First-principles data

Ba3SiSe2S2O (space group Cm) by DFT-r2SCAN -> mean electronic relative permittivity 4.430, long-wavelength refractive index (mean over directions) 2.105
LiCaRuGa3 (space group R3m), (0001) in-plane biaxial strain of +0.75% by DFT-r2SCAN -> lattice constant a 5.484 Å, lattice constant c 12.23 Å, density 5.586 g/cm³, mean distance to the nearest neighbour 2.699 Å, shortest distance from Ca to its first shell of neighbours 3.042 Å, longest distance from Ca to its first shell of neighbours 3.285 Å
chalcopyrite zinc germanium phosphide by DFT (LDA) -> volume 19.2 Å³ per atom [experiment: volume = 20.05 Å³/atom (diffraction)]
MnRu2Bi (space group Fm-3m), same cell size and shape as MnRu2Sb by DFT-r2SCAN -> mean distance to the nearest neighbour 2.687 Å, mean distance from the Bi site to its 8 nearest neighbours 2.687 Å
Pb6S2SeTe3 (space group C2/m) by PET-MAD-S 1.6 (machine-learned potential) -> lowest optical phonon at the zone centre (negative if imaginary) 19.86 cm⁻¹
Ti2RuSi2 (space group P4/mbm) by PET-OMat-S (machine-learned potential) -> formation energy -0.80 eV per atom
SrAlO3 (space group Pm-3m), shear strain of +3% between the [110] and [001] directions by DFT-PBEsol -> density of states within about 0.2 eV of the Fermi level 0.747 states/eV per atom, energy relative to the unstrained cell 1.956 meV/atom, shear stress 2.057 GPa
Fe2AlSi (space group P4/mmm), (100) in-plane biaxial strain of -2.4% by DFT (LDA) -> lowest optical phonon at the zone centre (negative if imaginary) 231.1 cm⁻¹